Computed values

sodium lithium manganese oxide (NaLiMn2O4) in #3, -2% uniaxial strain along [001] by PBEsol => d_max from O to its first coordination shell 2.356 Å, average Poisson strain 0.495 %
FePd2Pt intermetallic in #47 by EAM (force field) => K0 227 GPa
lithium cobalt chloride (Li2CoCl4) in #65 by PBE0 => computed electronic band gap 4.1 eV
indium aluminum phosphide (In5AlP6) in #115, +1.2% uniaxial strain along [001] by PBE => unit-cell edge length a 4.139 Å, c-axis lattice parameter 17.86 Å, ρ_calc 4.271 g/cm³, mean NN distance 2.537 Å, shortest center-to-vertex distance in the In coordination polyhedron 2.572 Å, d_max from In to its first coordination shell 2.582 Å
strontium titanium oxide (SrTiO3) in #160 by r²SCAN0 => computed electronic band gap 4.6 eV [lab value: SrTiO3 (cubic perovskite): band gap 3.3 eV (stated as direct at zone centre)]
WC-type MoN in #187, +1.5% biaxial strain in the (0001) plane by r2SCAN => DOS near EF (about ±0.2 eV) 0.535 states/eV per atom, mean Fermi velocity ⟨vF⟩ 6.292 10⁵ m/s
NiAg in R-3m by PET-OMat-S (machine-learned potential) => K0 134 GPa
IrAuGe2 in Pmn21 by PET-OMat-S (machine-learned potential) => heat of formation -0.1 eV/atom
Na9Ga4 intermetallic in #63, +2% biaxial strain in the (001) plane by PBEsol => strain energy 2.821 meV atom⁻¹, mean in-plane stress (negative in compression) 0.834 GPa
zinc indium aluminum oxide (Zn3InAlO6) in #160, -3.6% uniaxial strain along [1-100] by PBEsol => c-axis lattice parameter 41.67 Å, ρ_calc 5.768 g/cm³, mean NN distance 1.946 Å, shortest center-to-vertex distance in the O coordination polyhedron 1.850 Å, d_max from O to its first coordination shell 2.186 Å, average Poisson strain 1.250 %
Hf2ZrS6 in C2/m, -3% biaxial strain in the (001) plane by LDA => computed minimum vertical band gap 0.689 eV
ruthenium cobalt nickel silicide (RuCo2NiSi8) in #47, +0.75% biaxial strain in the (001) plane by r2SCAN => DOS near EF (about ±0.4 eV) 0.319 states/eV per atom, mean in-plane stress (negative in compression) 1.806 GPa
WSO6 in #99 by PBEsol => computed minimum vertical band gap 1.399 eV
Ir2ZnSi2 in P-3m1 by PBE => heat of formation -0.4 eV/atom
hexagonal close-packed Tc, +1.2% uniaxial strain along [1-100] by PET-OMAD-S (machine-learned potential) => strain energy 1.110 meV atom⁻¹, tension-positive uniaxial stress 1.251 GPa
WSiC2 in #156, +2.25% biaxial strain in the (0001) plane, other dimensions held by PBEsol (remark: without LO-TO splitting) => highest-frequency Γ mode without LO–TO splitting 725 cm^-1
barium titanium lead oxide (Ba2TiPbO6) in #123 by MACE-MPA-0 (machine-learned potential) => G_Hill 69.61 GPa, isotropic Young's modulus in the Voigt–Reuss–Hill (VRH) scheme 175.7 GPa, elastic modulus C11 218.3 GPa, elastic modulus C12 74.49 GPa, elastic modulus C13 74.49 GPa, elastic modulus C33 225.0 GPa
tin rhenium selenide (SnReSe4) in #187 by rev-vdW-DF2 => volume per atom 23 Å³/atom
C14 Laves phase TiFe2 in #194, -1.5% biaxial strain in the (0001) plane by AM05 => DOS near EF (about ±0.4 eV) 1.294 states/eV per atom, spin polarization near the Fermi level -6.42 %, maximum site-projected spin moment 0.844 μB [lab value: TiFe2 (P63/mmc): ordered moment 1.4 μB (for Fe, the largest, on the 6h site, at 4 K)]
titanium oxide (TiO2) in #137 by PBEsol => ρ_calc 4.573 g/cm³, mean NN distance 1.891 Å, unit-cell edge length a 3.366 Å, c-axis lattice parameter 5.120 Å, avg. NN distance at the Ti site (4 neighbors) 1.891 Å [lab value: TiO2 (rutile, P42/mnm): density 4260 kg/m³ (298 K)]
lead aluminum hafnium oxide (PbAl2HfO6) in #155 by PBE => volume per atom 11 Å³/atom
2H-GaP by LDA => volume per atom 20 Å³/atom [lab value: GaP (F-43m): volume 20.24 Å³/atom (diffraction)]
Zn2SeTe in #160, +2% uniaxial strain along [0001], other dimensions held by CHGNet 0.3.0 (machine-learned potential) => softest optical mode frequency at q = 0 (negative if unstable) 37.77 cm^-1
GeSi2O6 in C222, at 6 GPa by PBEsol => d_max from Ge to its first coordination shell 1.719 Å, relative volume change -4.892 %